1. B2 RuAl (#221), -0.5% biaxial strain in the (111) plane: DFT (PBEsol) unit-cell parameter a 2.970 Å, D_calc 8.118 g/cm^3, average nearest-neighbor distance 2.567 Å, minimum first-shell distance around Ru 2.567 Å, maximum first-shell bond length around ruthenium 2.586 Å, lattice strain perpendicular to the (111) planes 0.333 %; vs experimental value: unstrained RuAl (Pm-3m): a = 2.992 Å (quoted from Fleischer et al.); unstrained RuAl (CsCl type (B2), Pm-3m): density 7.87 g/cm³ (theoretical density)
2. WMoSe3Te (#156), -1.5% uniaxial strain along [11-20]: DFT-LDA (remark: doubtful) average electron effective mass 0.51 m_0
3. In3AlN2As2 (#35), on the lattice of In3AlN2P2: r2SCAN meta-GGA electronic density of states near the Fermi level (within about 0.2 eV) 0.100 states/eV per atom
4. Ti3SiC4 (P-43m): SevenNet-l3i5 (machine-learned potential) isotropic aggregate VP 7.590 km s⁻¹, transverse acoustic velocity vT in polycrystalline form 3.014 km s⁻¹, θD from elastic constants 436.4 K
5. WSSe, nanosheet, +1.6% biaxial strain in its plane: LAK hole effective mass (harmonic mean over directions) 1.796 m_0, energy relative to the unstrained structure 7.915 meV per atom, avg. in-plane σ2D (tension > 0) 2.525 N/m
6. Hg4Zn2Se3Te3 (Pm), +3% biaxial strain in the (100) plane, other dimensions held: PET-OMat-S (machine-learned potential) energy relative to the unstrained structure 15.02 meV per atom, average in-plane stress (tensile positive) 2.381 GPa
7. SiGeO4 (Cmmm): PBEsol0 calculated smallest direct gap 5.816 eV
8. Mn6GaSn (#187), spins ferromagnetic: AM05 magnetic moment per atom 1.04 Bohr magnetons per atom
9. ilmenite AgBiO3, on the lattice of NaBiO3: DFT (PBE) (remark: doubtful) electronic density of states near the Fermi level (within about 0.2 eV) 0.202 states/eV per atom
10. L10 PtPd (P4/mmm): DFT (PBEsol) (remark: without LO-TO splitting) ω_max(Γ) 215 cm^-1
11. Ge2N2O (#44): PBEsol+D3(BJ) average electron effective mass 0.33 m_0
12. spinel Lu2CdSe4, +1.5% biaxial strain in the (110) plane: PET-OMat-S (machine-learned potential) energy relative to the unstrained structure 3.459 meV per atom, average in-plane stress (tensile positive) 1.307 GPa
13. PdAg3Au2Sn2 (#6), +1% biaxial strain in the (010) plane, other dimensions held: DFT (PBE) average nearest-neighbor distance 2.937 Å, minimum first-shell distance around Ag 2.930 Å, maximum first-shell bond length around silver 3.109 Å
14. NaLaFeTaO6 (#216): DFT (PBEsol) (remark: doubtful) unit-cell parameter a 7.840 Å, average nearest-neighbor distance 2.120 Å, minimum first-shell distance around Na 2.772 Å, maximum first-shell bond length around sodium 2.772 Å
15. MgZnO2 (Cm), -3% uniaxial strain along [100]: rigid-ion Morse (force field) atomic volume 11.7 Å3/atom
16. GaB3N2As2 (#25): DFT-LDA hole effective mass (harmonic mean over directions) 0.281 m_0